ZrY2N3 (I4/mmm, #139) by DFT (LDA) -> DOS within ~0.2 eV of EF 0.182 states/eV per atom
ZnHg3SeTe3 (Cm, #8) by HISS -> mean atomic volume 31 A^3/atom
Al2CO (R-3m, #166), pressure: 12 GPa by MS0 -> calculated band gap Eg 1.6 eV
SrPb4Se4S (Immm) by DFT-HSE06 -> mh* (harmonic average over directions) 0.191 m_0, G_VRH 28.30 GPa, VRH Young's modulus 71.58 GPa, frequency of the highest optical mode at Γ in the computed cell 189.9 1/cm, energy of mixing ΔE_mix (reference states: SrPb4Se5 and SrPb4S5, both in space group Immm) 1.991 meV atom⁻¹, VRH Poisson's ratio 0.265
LiBeAs (P63mc) by TASK -> calculated band gap Eg 2.4 eV
Cs3Ag3Sb2 (R-3m) by DFT-r2SCAN -> conduction-band effective mass 0.42 m_0
MgCaS2 (P4/mmm, #123), biaxial ε∥ = +1.2%, (001) plane by DFT-HSE06 -> mean atomic volume 21 A^3/atom
AlB4N5 (R3m, #160) by DFT-r2SCAN -> calculated band gap Eg 3.5 eV
CdAgSeF (P4/nmm, #129) by SevenNet-0 (machine-learned potential) -> lowest optical-branch frequency at the BZ center (negative for an imaginary mode) -50.01 1/cm
BeCd3Te4 (P3m1) by DFT-r2SCAN -> lowest optical-branch frequency at the BZ center (negative for an imaginary mode) 23.78 1/cm
InGeSb (Cm) by BEEF-vdW -> mean atomic volume 27 A^3/atom
AgCuBr2 (P-4m2, #115) by DFT-PBEsol -> mean atomic volume 25 A^3/atom
Zn2RhTa (P4mm, #99) by DFT-r2SCAN -> mean atomic volume 15 A^3/atom
NiIrSi2 (Pmn21, #31) by optB88-vdW -> formation energy from the elements -0.5 eV/atom
NSe2O (P-1) by r2SCAN+D3(BJ) (remark: doubtful) -> mh* (harmonic average over directions) 2.360 m_0
K3ClBr2 (P-3m1, #164) by MS2 -> calculated band gap Eg 5.1 eV
Ge6SiC (R3m), +1% uniaxial strain along [0001], other dimensions held by DFT-r2SCAN (remark: without LO-TO splitting) -> ω_max(Γ) 728 1/cm
ZrHfS4 (C2/m, #12), ε_[010] = -3%, uniaxial by DFT (LDA) -> mean atomic volume 21 A^3/atom
antiperovskite PbSr3O (Pm-3m, #221), biaxial ε∥ = -2%, (110) plane by DFT-r2SCAN -> mean atomic volume 27 A^3/atom [measured: unstrained PbSr3O (Pm-3m): volume = 27.32 Å³/atom (diffraction)]
Ga2InAsSb2 (P3m1, #156), biaxial ε∥ = -3.6%, (0001) plane by SevenNet-0 (machine-learned potential) -> mean atomic volume 29 A^3/atom
Sr4N2HCl (R-3m) by DFT-r2SCAN -> lowest optical-branch frequency at the BZ center (negative for an imaginary mode) 44.10 1/cm, mean electronic dielectric constant ε∞ 4.631, direction-averaged n(0) 2.152, Δn (ne − no) -0.081
Ga2Te3 (I41md, #109) by WC -> mean atomic volume 34 A^3/atom
Hf2MoS6 (R-3, #148) by rVV10+SOC -> magnetic moment per atom 0.2 μ_B/atom
TiSi2C3 (P3m1, #156), pressure: 5 GPa by r2SCAN0 -> calculated direct band gap 2.912 eV